Calculated properties

Calculations on platinum boride (Pt2B) (P-3m1) with r²SCAN yield a shear modulus of 54 GPa and a Young's modulus of 149 GPa.
Calculations on Cs2Th2Se5 (Cmc21) with r2SCAN+rVV10 yield a shear modulus of 12 GPa and a Young's modulus of 31 GPa.
With r²SCAN, we obtain for magnesium titanium nitride (Mg4TiN4) (Cmcm) a shear modulus of 62 GPa and a Young's modulus of 162 GPa.
Calculations on titanium vanadium osmium silicide (Ti7V2Os8Si2) (I4/mmm) with r²SCAN yield a shear modulus of 149 GPa and a Young's modulus of 375 GPa.
With r²SCAN, we obtain for D022 WNi3 a shear modulus of 108 GPa and a Young's modulus of 286 GPa.
Calculations on Li2BeSiSe4 (Pc) with r²SCAN yield a shear modulus of 23 GPa and a Young's modulus of 58 GPa.
Calculations on cesium rubidium copper fluoride (Cs2RbCuF6) (Fm-3m) with r2SCAN+U yield a shear modulus of 17 GPa and a Young's modulus of 45 GPa.
With r²SCAN, we obtain for LiMg2Al2PTe4 (C2) a shear modulus of 19 GPa and a Young's modulus of 49 GPa.
With r²SCAN, we obtain for titanium gallium oxide (Ti3GaO) (Cmcm) a shear modulus of 82 GPa and a Young's modulus of 211 GPa.
With r2SCAN+U, we obtain for rubidium barium lead fluoride (RbBaPbF5) (Cc) a shear modulus of 13 GPa and a Young's modulus of 34 GPa.
Calculations on strontium iridium phosphide (SrIr2P2) (Pnma) with r2SCAN+rVV10 yield a shear modulus of 86 GPa and a Young's modulus of 209 GPa.
Calculations on CsSrRu2Rh2Ge2As2 (P-4m2) with r²SCAN yield a shear modulus of 41 GPa and a Young's modulus of 101 GPa.
With r²SCAN, we obtain for hafnium nickel silicide (Hf2Ni3Si4) (Cmce) a shear modulus of 105 GPa and a Young's modulus of 266 GPa.
With r²SCAN, we obtain for Dy12TiSi11O41 (Cm) a shear modulus of 58 GPa and a Young's modulus of 155 GPa.
With r²SCAN, we obtain for ordered NiGe0.5Si1.5 (P-4m2) a shear modulus of 52 GPa and a Young's modulus of 140 GPa.
With r²SCAN, we obtain for Ti10O19 (C2/m) a shear modulus of 65 GPa and a Young's modulus of 175 GPa.
Calculations on Rb2Bi6O3S6Cl2 (P-1) with r2SCAN+rVV10 yield a shear modulus of 12 GPa and a Young's modulus of 33 GPa.
Calculations on Zn7Ga2Ge3O16 (P2) with r²SCAN yield a shear modulus of 80 GPa and a Young's modulus of 209 GPa.
Calculations on neodymium silver thorium telluride (NdAgThTe4) (P2/m) with r2SCAN+rVV10 yield a shear modulus of 13 GPa and a Young's modulus of 33 GPa.
Measurements on Sb2Te3 (R-3m) find a shear modulus of 18 GPa (polycrystal, 300 K, resonant ultrasound) and a Young's modulus of 45 GPa (polycrystal, 300 K, resonant ultrasound). Calculations on Sb2Te3 (Pnma) with r2SCAN+D4 yield a shear modulus of 7 GPa and a Young's modulus of 20 GPa.
Calculations on intermetallic Y2Ni3Ga (P6_3/mmc) with r²SCAN yield a shear modulus of 56 GPa and a Young's modulus of 144 GPa.
With r²SCAN, we obtain for Zr2Ti2C3 (C2/m) a shear modulus of 140 GPa and a Young's modulus of 336 GPa.
With r²SCAN, we obtain for intermetallic Hf2Ru5Ga2 (P-3m1) a shear modulus of 89 GPa and a Young's modulus of 235 GPa.
With r²SCAN, we obtain for anduoite (RuAs2) a shear modulus of 119 GPa and a Young's modulus of 288 GPa.